Calculated properties

Within Stillinger-Weber (force field), Cd2STe [P3m1] (remark: without LO-TO splitting) is found to have a highest-frequency Γ mode without LO–TO splitting of 347 cm^-1.
beta′-CdAg was studied in TPSS (remark: without LO-TO splitting), where its highest-frequency Γ mode without LO–TO splitting equals 140 cm^-1.
β-Si₃N₄ (under uniaxial strain of +2.25% in the [0001] direction) was studied in WC (remark: without LO-TO splitting), where its highest-frequency Γ mode without LO–TO splitting equals 1021 cm^-1. In the lab, unstrained Si3N4 (P63/m) shows a highest zone-centre phonon of 1047 cm⁻¹ (Raman).
Within PBE, a nanosheet of C (uniaxial strain of +2% in the sheet plane, transverse to the shortest primitive vector, no Poisson relaxation) (remark: doubtful: the k-mesh, or the interpolation on it, may be too coarse; without LO-TO splitting) is found to have a highest-frequency Γ mode without LO–TO splitting of 1529 cm^-1.
Within PBEsol, half-Heusler ScPtSb (remark: without LO-TO splitting) is found to have a highest-frequency Γ mode without LO–TO splitting of 228 cm^-1.
MgCdNF [P3m1] was studied in PBEsol (remark: without LO-TO splitting), where its highest-frequency Γ mode without LO–TO splitting equals 562 cm^-1.
Within MACE-MPA-0 (machine-learned potential), a nanosheet of SnBrI (same cell size and shape as PbBrI) (remark: without LO-TO splitting) is found to have a highest-frequency Γ mode without LO–TO splitting of 140 cm^-1.
SnGeSeTe [Pmm2, orthorhombic] was studied in r2SCAN (remark: without LO-TO splitting), where its highest-frequency Γ mode without LO–TO splitting equals 179 cm^-1.
3C-SiC (+3% equibiaxial strain in (001)) was studied in PBEsol (remark: without LO-TO splitting), where its highest-frequency Γ mode without LO–TO splitting equals 756 cm^-1. Experimentally, unstrained SiC (3C (zinc blende), F-43m) has a highest zone-centre phonon of 797.5 cm⁻¹ (292 K, FTIR reflectance).
Within PBE+D3(BJ)-ATM, MoSi2-type Au₂Al [I4/mmm, tetragonal] (remark: without LO-TO splitting) is found to have a highest-frequency Γ mode without LO–TO splitting of 200 cm^-1.
magnesite (MgCO3) [R-3c] was studied in r2SCAN+D3(BJ)-ATM (remark: without LO-TO splitting), where its highest-frequency Γ mode without LO–TO splitting equals 1462 cm^-1. Measurements on it find a highest zone-centre phonon of 1446 cm⁻¹ (single crystal, Raman).
AlBNAs [R3m, rhombohedral] was studied in LDA (remark: without LO-TO splitting), where its highest-frequency Γ mode without LO–TO splitting equals 909 cm^-1.
Within PET-OMAD-S (machine-learned potential), beryllium lanthanum phosphide (Be₃La₂P₄) [P6̄m2, hexagonal] (remark: without LO-TO splitting) is found to have a highest-frequency Γ mode without LO–TO splitting of 703 cm^-1.
Within PET-OMat-S (machine-learned potential), yttrium iron oxide (YFeO₃) [Pm3̄m, cubic] (remark: without LO-TO splitting) is found to have a highest-frequency Γ mode without LO–TO splitting of 693 cm^-1.
anatase-type ZrO₂ [I4₁/amd, tetragonal] was studied in MACE-MPA-0 (machine-learned potential) (remark: without LO-TO splitting), where its highest-frequency Γ mode without LO–TO splitting equals 541 cm^-1. Experiment gives ZrO2 (monoclinic, P21/c) a highest zone-centre phonon of 757 cm⁻¹ (highest Raman-active mode, Raman spectroscopy).
CsCl-type MgAu (under biaxial strain of +3% in the (111) plane, other dimensions fixed) was studied in PBE (remark: without LO-TO splitting), where its highest-frequency Γ mode without LO–TO splitting equals 181 cm^-1.
Na₂HCl [R3̄m, rhombohedral] was studied in PBEsol (remark: without LO-TO splitting), where its highest-frequency Γ mode without LO–TO splitting equals 656 cm^-1.
gamma TiAl (-1.2% equibiaxial strain in (100)) was studied in MEAM (force field) (remark: without LO-TO splitting), where its highest-frequency Γ mode without LO–TO splitting equals 397 cm^-1.
In₂GaAsSb₂ [P3m1, trigonal] (+2% strain along the [11̄00] axis, no transverse cell relaxation) was studied in PET-OMat-S (machine-learned potential) (remark: without LO-TO splitting), where its highest-frequency Γ mode without LO–TO splitting equals 194 cm^-1.
HfZrSe4 [P-3m1] (+3.6% shear strain between [1-100] and [11-20]) was studied in optB88-vdW (remark: without LO-TO splitting), where its highest-frequency Γ mode without LO–TO splitting equals 254 cm^-1.
Ga2CuIn [P4/mmm] was studied in PBEsol (remark: without LO-TO splitting), where its highest-frequency Γ mode without LO–TO splitting equals 165 cm^-1.
Within PET-OMat-S+D3(BJ) (machine-learned potential), Al₃B₃As₄P₂ [Amm2, orthorhombic] (remark: without LO-TO splitting) is found to have a highest-frequency Γ mode without LO–TO splitting of 833 cm^-1.
Within PET-OMat-S (machine-learned potential), ordered Zr₀.₅Ti₀.₅O₂ [C2/m, monoclinic] (remark: without LO-TO splitting) is found to have a highest-frequency Γ mode without LO–TO splitting of 827 cm^-1. In the lab, Zr0.5Ti0.5O2 (alloy, Pbcn) shows a highest zone-centre phonon of 799 cm⁻¹ (Raman spectroscopy).
Hf₃ZrSe₅Te₃ [Pm, monoclinic] was studied in PET-MAD-S 1.6+D3(BJ) (machine-learned potential) (remark: without LO-TO splitting), where its highest-frequency Γ mode without LO–TO splitting equals 241 cm^-1.
Within PET-MAD-S 1.6+D3(BJ) (machine-learned potential), lithium indium bismuth sulfide (Li₂InBiS₄) [C2/m, monoclinic] (remark: without LO-TO splitting) is found to have a highest-frequency Γ mode without LO–TO splitting of 293 cm^-1.
Within PBEsol, rock-salt CsCl [Fm3̄m, cubic] (remark: without LO-TO splitting) is found to have a highest-frequency Γ mode without LO–TO splitting of 98 cm^-1. Measurements on CsCl (Pm-3m) find a highest zone-centre phonon of 101 cm⁻¹ (film, far-infrared transmission).
Within PET-MAD-S 1.6 (machine-learned potential), Na2AlBC2 [P-6m2] (at 2 GPa) (remark: without LO-TO splitting) is found to have a highest-frequency Γ mode without LO–TO splitting of 1007 cm^-1.
ordered ZnS₀.₇₅Se₀.₂₅ [P3m1, trigonal] (pressure: 4.5 GPa) was studied in Stillinger-Weber (force field) (remark: without LO-TO splitting), where its highest-frequency Γ mode without LO–TO splitting equals 486 cm^-1.
Within SevenNet-0 (machine-learned potential), delafossite AuAlO₂ [R3̄m, rhombohedral] (remark: without LO-TO splitting) is found to have a highest-frequency Γ mode without LO–TO splitting of 659 cm^-1.
Within PBE+D3(BJ), InGaSSe [P6̄m2, hexagonal] (under uniaxial strain of -1% in the [0001] direction) (remark: without LO-TO splitting) is found to have a highest-frequency Γ mode without LO–TO splitting of 317 cm^-1.
Within PBEsol, ordered Hf₀.₅Zr₀.₅O₂ [P4̄m2, tetragonal] (+1% equibiaxial strain in (001)) (remark: without LO-TO splitting) is found to have a highest-frequency Γ mode without LO–TO splitting of 646 cm^-1.
A nanosheet of TiGePTe₂ (in-plane strain: -1%, biaxial) was studied in PET-OMat-S (machine-learned potential) (remark: without LO-TO splitting), where its highest-frequency Γ mode without LO–TO splitting equals 279 cm^-1.